Simulation summary

formula  symmetry  system  method  remark  result  expt.
CuIn2  Fm-3m  -  PBEsol  -  lowest optical phonon at the zone centre (negative if imaginary) 124.7 cm⁻¹  -
Ti2TaCo3  P4/mmm  on the lattice of Ti2TaRu3  PBE  -  density of states within about 0.2 eV of the Fermi level 1.139 states/eV per atom; spin polarisation near the Fermi level -11.26 %; largest spin moment on one atom 0.972 μB  -
matlockite-type BaFCl  -  -  SCAN  -  volume 23 Å³/atom  volume 23.25 Å³/atom (diffraction)
RhIrO4  Cmmm  external pressure of 4 GPa  PBEsol  -  lattice constant a 6.263 Å; lattice constant b 6.311 Å; lattice constant c 3.110 Å; density 9.704 g/cm³; mean distance to the nearest neighbour 1.934 Å; shortest distance from Ir to its first shell of neighbours 1.915 Å  -
ordered AlP0.125As0.875  Pm  -  GFN1-xTB (tight binding)  -  lowest optical phonon at the zone centre (negative if imaginary) 41.20 cm⁻¹  -
MgPtTiO4  Imma  +1% [001] uniaxial strain  PBEsol  -  energy relative to the unstrained cell 0.305 meV/atom; uniaxial stress, positive in tension 0.960 GPa  -
Rb2NiP2O7  Cm  -  r2SCAN  -  magnetic moment 0.2 μB/atom  -
GeSi3O8  C2  -0.5% uniaxial strain along [010]  RPBE  -  hole mass (harmonic mean over directions) 2.439 m_e; energy relative to the unstrained cell 0.159 meV/atom; uniaxial stress, positive in tension -0.244 GPa  -
Mn6CdGaC2  P4/mmm  -  SevenNet-0 (machine-learned potential)  -  shear modulus (Hill average) 37.16 GPa; Young's modulus (Hill average) 101.4 GPa; elastic constant C11 176.2 GPa; elastic constant C12 91.64 GPa; elastic constant C13 94.50 GPa; elastic constant C33 212.2 GPa  -
CoNi2Cu  P2/m  -1.6% [010] uniaxial strain  EAM (force field)  -  energy relative to the unstrained cell 2.023 meV/atom; uniaxial stress, positive in tension -3.725 GPa  -
GeSi5  P3m1  -  r2SCAN  -  volume 21 Å³/atom  -
Eu2Sr3Sn2P6  Pbam  -  PBE+U  -  formation energy -0.9 eV/atom  -
Fe2CoNi  Pmm2  -  EAM (force field)  -  bulk modulus 141 GPa  -
TlNaCl2  P4/mmm  -  PBEsol  -  hole mass (harmonic mean over directions) 0.949 m_e  -
ordered CdS0.8Se0.2  R3m  -  vdW-DF-C09  -  volume 26 Å³/atom  -
Mg3CdZn2O6  Pm  -  vdW-DF-cx  -  electron effective mass 0.22 m_e  -
PbZnS2  P3m1  -  HSE06@PBE  -  calculated smallest direct gap 2.395 eV  -
Pt2Mo-type VNi2  Immm  -1% biaxial strain in the (100) plane  MS2  doubtful: the average over energy may be far from the value at the Fermi level itself, and can even change the other way  density of states within about 0.2 eV of the Fermi level 0.860 states/eV per atom  -
Co6Cu  P-3m1  -  PBE  -  magnetic moment 1.3 μB/atom  -
MnP-type NiGe  -  (001)-plane biaxial strain: -1%  PBE  -  volume 14 Å³/atom  unstrained NiGe (Pnma): volume 13.40 Å³/atom (diffraction)
ordered ScGa0.5Al0.5O3  R3  (0001)-plane biaxial strain: +3%  GW (G₀W₀@PBE)  -  calculated band gap 6.1 eV  -
ordered Mg0.25Zn0.75O  Cm  -  PBE  -  hole mass (harmonic mean over directions) 0.666 m_e  -
Co2Ag3Ru  P2/m  -  PET-OMat-S (machine-learned potential)  -  lowest optical phonon at the zone centre (negative if imaginary) 55.10 cm⁻¹  -
PbSc2ZrO6  R32  external pressure of 8 GPa  PBEsol  -  lattice constant a 5.586 Å; lattice constant c 13.36 Å; density 6.685 g/cm³; mean distance to the nearest neighbour 2.035 Å; shortest distance from Sc to its first shell of neighbours 2.006 Å; longest distance from Sc to its first shell of neighbours 2.117 Å  -
TiW  Pm-3m  -2.4% [111] uniaxial strain  PBE  -  lattice constant a 3.173 Å; density 12.05 g/cm³; mean distance to the nearest neighbour 2.686 Å; shortest distance from W to its first shell of neighbours 2.686 Å; longest distance from W to its first shell of neighbours 2.768 Å; mean transverse strain 0.957 %  -
ordered In0.375Ga0.625Se  -  ultrathin sheet  PBE  -  electron effective mass 0.16 m_e  -
zinc blende GaN  F-43m  -  vdW-DF-cx  -  calculated smallest direct gap 1.727 eV  band gap 3.3 eV (zincblende, 0 K)
CdF2  P6_222  -  PBEsol+D3(BJ)  doubtful: it relaxed to a cell whose proportions differ from the given one's by over 8%  volume 30 Å³/atom  CdF2 (Fm-3m): volume 13.03 Å³/atom (diffraction)
Cu2O  Pn-3m  -1.5% biaxial strain in the (001) plane  rigid-ion Morse (force field)  -  energy relative to the unstrained cell -0.440 meV/atom; mean in-plane stress, positive in tension 0.346 GPa  -
SnZnO2  P4mm  external pressure of 0.5 GPa  SevenNet-l3i5+D3(BJ) (machine-learned potential)  -  volume 16 Å³/atom  -
MoNbSeTe3  P3m1  fixed MoVSeTe3 cell  rev-vdW-DF2  -  density of states within about 0.2 eV of the Fermi level 0.654 states/eV per atom  -
Ga2PAs  P3m1  P3m1 order with 33% unlike pairs  r2SCAN  -  formation energy -0.5 eV/atom  -